Calculated properties

B₂NdO₈Tc in No. 5 | r2SCAN+rVV10 | density: 3.55 g/cm³ | energy above competing phases: 13 meV/atom
Fe3CoPt in Pnma | GGA-PBE | calculated band gap: 0.00 eV
BaHg in No. 221 | r²SCAN | formation energy: -0.59 eV/atom
Ca3IrN3 in Cmcm | GGA-PBE | magnetic moment: 0.00 μB/atom
EuGa₂Ru in No. 63 | r²SCAN | formation energy: -0.45 eV/atom
F₆ScSrTl in No. 216 | r2SCAN0 | formation energy: -3.79 eV/atom
Na3Fe4As2P2 in I4/mmm | r²SCAN | volume: 18.0 Å³/atom
ThTe₃ (thorium tritelluride) in No. 63 | rev-vdW-DF2 | formation energy: -0.92 eV/atom
F₆HLi₅ in No. 5 | HSE | volume: 8.6 Å³/atom
BrF₃ (bromine trifluoride) in No. 36 | diffusion Monte Carlo on cohesion (with LDA's fixed nodes) | cohesive energy by diffusion Monte Carlo: 1.69 eV per atom
B₂MnNaO₅ in No. 2, element: Na | r2SCAN+U | energy above rivals once emptied of Na: 199 meV per atom
spodumene (AlLiO₆Si₂) | r²SCAN | calculated band gap: 6.46 eV
BaSrCrF6 in Pmmm | HSE | volume: 21.0 Å³/atom
Sr2FeInO5 in Ima2 | BEEF-vdW | formation energy: -2.15 eV/atom
N₃SnV₃ in No. 167 | r²SCAN | largest atomic moment: 0.44 μB | magnetisation: 0.00 T | size of the spin polarisation at Fermi level: 0.0 % | lead of parallel spins over the best other order: -4.7 meV per magnetic atom
NiAs-type magnesium telluride in No. 194 | HSEsol | calculated band gap: 1.48 eV [lab value: MgTe (phase not stated): band gap 3.5 eV (approximate)]
YNiO3 in P21/c | HSE | volume: 10.5 Å³/atom
O₁₁Ti₈ in No. 12 | r2SCAN+U | formation energy: -2.98 eV/atom
Sr3MnN3 in P63/m | r²SCAN | largest atomic moment: 1.27 μB | size of the spin polarisation at Fermi level: 0.0 %
CsH₂P in No. 4 | G0W0 with the Bethe-Salpeter equation (from r2SCAN) (remark: estimated for the indirect exciton, with the direct one at 3.52 eV) | calculated optical gap by G0W0 and the Bethe-Salpeter equation: 3.39 eV
B₂O₅V₂ in No. 2 | r2SCAN+U | volume: 10.1 Å³/atom
NaPdIn in P4/nmm | r²SCAN | formation energy: -0.37 eV/atom
Ag₃Te₂Tl in No. 2 | r2SCAN+rVV10 | magnetic moment: 0.00 μB/atom
BiO2 in C2/c | r²SCAN | volume: 14.3 Å³/atom [lab value: volume 13.98 Å³/atom (diffraction)]
K₃O₈Ru₂ in No. 166, double counting: following, kelvin: 600 | PBEsol+DMFT at 600 K, paramagnetic | paramagnet's gap by DMFT: 0.0 eV | paramagnet's largest lasting local moment along one axis by DMFT: 0.9 μB | largest instantaneous local moment along one axis by DMFT: 1.81 μB
Heusler AlCu₂Zr in No. 225 | GGA-PBE | formation energy: -0.37 eV/atom
K5Au4Cl in R-3m | r²SCAN | density: 5.67 g/cm³ | cohesive energy: 2.59 eV/atom
Cl₆Na₃V in No. 14 | r2SCAN+rVV10 | magnetic moment: 0.00 μB/atom
Cl₅Cs₂Cu₂ in No. 123 | r2SCAN+rVV10 | density: 4.02 g/cm³ | energy above competing phases: 25 meV/atom | cohesive energy: 3.29 eV/atom | states at Fermi level: 0.06 per eV per atom
Co₃CuO₆ in No. 155 | r2SCAN+U | magnetic moment: 0.00 μB/atom
CsH in Cmcm | r2SCAN+rVV10 | density: 3.95 g/cm³ | energy above competing phases: 16 meV/atom | cohesive energy: 1.84 eV/atom [lab value: CsH (Fm-3m): cohesive energy 82 kcal/mol; CsH (cubic, Fm-3m): density 3.41 g/cm³]
Mg (magnesium) in No. 139, compare: elements | GGA-PBE | volume in PBE: 22.94 Å³ per atom | formation energy in PBE: 0.028 eV per atom [lab value: Mg (P63/mmc): volume 23.24 Å³/atom (diffraction)]